In experiments on Cu2O (Pn-3m), the band gap is 2.1 eV (direct). DFT-PBE predicts that cuprite (Cu2O) has a calculated smallest direct gap of 0.465 eV. DFT-PBEsol predicts that FePbRu2 (Fm-3m, #225) (remark: doubtful) has a density of states within about 0.2 eV of the Fermi level of 0.566 states/eV per atom and a spin polarisation near the Fermi level of 51.24 %. DFT-PBE gives NiAs-type BaO (P63/mmc, #194) ((0001) plane strained biaxially by -0.5%) an energy relative to the unstrained cell of 0.635 meV/atom and a mean in-plane stress, positive in tension of -0.790 GPa. DFT-PBEsol gives BiO6SbSr (P312, #149) (under 20 GPa) a lattice constant a of 5.336 Å, a lattice constant c of 4.686 Å, a density of 7.392 g/cm³, a mean distance to the nearest neighbour of 2.022 Å, a shortest distance from Bi to its first shell of neighbours of 2.066 Å and a longest distance from Bi to its first shell of neighbours of 2.066 Å. DFT-PBEsol predicts that edgarbaileyite (Hg6O7Si2) (-1% uniaxial deformation along [010]) has a longest distance from Si to its first shell of neighbours of 1.653 Å. DFT-r2SCAN gives defect chalcopyrite Ga2HgSe4 a formation energy of -0.60 eV per atom. DFT (LDA) predicts that Mn6NiPt (P4/mmm, #123) (remark: doubtful) has a formation energy of -0.04 eV per atom. PET-OMat-S (machine-learned potential) predicts that MnFePd3Ni3 (P-4m2) has an elastic constant C44 of 95.19 GPa, a Poisson's ratio (Hill average) of 0.310, a longitudinal speed of sound in a polycrystal of 5.143 km/s, a transverse speed of sound in a polycrystal of 2.696 km/s and an elastic Debye temperature of 380.8 K. SCAN gives Ge4Hf4NiPt3 (R3m, #160) an electron effective mass of 1.15 electron masses. DFT-PBE predicts that F3N3Ni2Ti2 (R3, #146) has a magnetic moment of 0.40 μB per atom. rSCAN gives ordered Sn0.4Si0.1Ge0.5 (R3m, #160) a volume of 27.5 Å³ per atom. DFT-r2SCAN predicts that Bi2P2Se3 (R-3m, #166) has a density of states within about 0.2 eV of the Fermi level of 0.244 states/eV per atom. r2SCAN+rVV10 predicts that Ge2RuSi2Zr (C2, #5) (remark: doubtful) has a density of states within about 0.2 eV of the Fermi level of 0.203 states/eV per atom. DFT-PBEsol gives Cd4SSe2Te (P3m1) a lowest optical phonon at the zone centre (negative if imaginary) of 21.25 cm⁻¹. DFT-PBEsol gives N2TiV (R-3m, #166) a density of states within about 0.2 eV of the Fermi level of 0.535 states/eV per atom and a mean Fermi velocity of 4.811 10⁵ m/s. PBE+U predicts that VTeO3F (P21/m) has a volume of 14.2 Å³ per atom. LAK predicts that Al3Ti (C2/m, #12) has a density of states within about 0.2 eV of the Fermi level of 0.475 states/eV per atom. PET-OMAD-S (machine-learned potential) predicts that AlInTe3 (P63/mmc, #194) has an elastic constant C11 of 56.92 GPa, an elastic constant C12 of 57.41 GPa, an elastic constant C13 of 30.19 GPa, an elastic constant C33 of 89.00 GPa and an elastic constant C44 of 15.69 GPa. DFT-PBEsol predicts that a nanosheet of ordered Ga0.5Al0.5Te has a lattice constant a of 4.048 Å, a mean distance to the nearest neighbour of 2.571 Å, a height between the outermost atoms of 5.046 Å, a shortest distance from Al to its first shell of neighbours of 2.476 Å and a longest distance from Al to its first shell of neighbours of 2.667 Å. DFT-PBEsol predicts that KPrH2 (P-3m1) has a magnetic moment of 0.64 μB per atom. As measured, Mg0.25Zn0.75O (alloy, wurtzite, P63mc) has a band gap of 3.8 eV (film, 300 K, optical absorption). HSE06@PBE gives ordered Mg0.25Zn0.75O (P3m1, #156) a calculated band gap of 2.88 eV. DFT-PBE gives C15 Mn2Zr (Fd-3m, #227) a volume of 14.4 Å³ per atom. DFT-HSE06 predicts that InAlSb2 (P-4m2) has a calculated smallest direct gap of 1.381 eV. DFT (LDA) gives MoP5V4 (R-3m, #166) (under 8 GPa) a calculated band gap of 0.00 eV. DFT-r2SCAN gives O4Sn3Zn (P4mm, #99) (remark: doubtful: it includes the strain energy of another functional's geometry) a formation energy of -1.29 eV per atom. DFT-r2SCAN gives CdPbSeTe (P3m1, #156) (remark: doubtful: it includes the strain energy of another functional's geometry) a formation energy of -0.49 eV per atom. PBE+U gives FeKO6Si2 (C2/c, #15) a lattice constant a of 9.893 Å, a lattice constant b of 9.185 Å, a lattice constant c of 5.417 Å and a β of the conventional cell of 105.1 °. MACE-MPA-0 (machine-learned potential) gives ordered In0.5Ga0.5Sb (P3m1, #156) ((10-10) plane strained biaxially by -1.2%) an energy relative to the unstrained cell of 2.434 meV/atom and a mean in-plane stress, positive in tension of -0.996 GPa. DFT-HSE06 predicts that AlAs2Ga4InP4 (Cm, #8) ((100) plane strained biaxially by +1%) has a calculated band gap of 1.90 eV. rev-vdW-DF2 gives Ni2GeSi (Pmc21) (-1.2% biaxial strain in the (001) plane) a density of states within about 0.2 eV of the Fermi level of 0.288 states/eV per atom, an energy relative to the unstrained cell of 2.215 meV/atom and a mean in-plane stress, positive in tension of -1.910 GPa. DFT-PBE predicts that a sheet of SnSSe (on the lattice of WSSe) has a density of states within about 0.2 eV of the Fermi level of 0.577 states/eV per atom. SevenNet-l3i5 (machine-learned potential) gives LaPb2NbO6 (P4/mmm) a formation energy of -1.90 eV per atom.